Computed values

Measurements on Se (P3121) find a volume of 26.10 Å³/atom (diffraction). r²SCAN+D3(BJ) gives trigonal elemental selenium in #152 a volume per atom of 27 A^3/atom.

DFT-HSE06 gives Rb2NaCaF6 in Fm-3m a volume per atom of 18 A^3/atom.

DFT (LDA) gives Ba2SrCa3As6 in #155 a volume per atom of 29 A^3/atom.

optPBE-vdW predicts that SrZn3Al in #107 has a volume per atom of 21 A^3/atom.

HISS gives ScFe4Au in #216 a volume per atom of 15 A^3/atom.

SCAN+rVV10 gives Ra2LaMoO6 in #225 (biaxial ε∥ = -1.5%, (001) plane) a volume per atom of 16 A^3/atom.

DFT-HSE06 gives SrAgZn2Sn in #44 a volume per atom of 23 A^3/atom.

DFT-HSE06 predicts that BaPb3SbSe2Br in #71 has a volume per atom of 34 A^3/atom.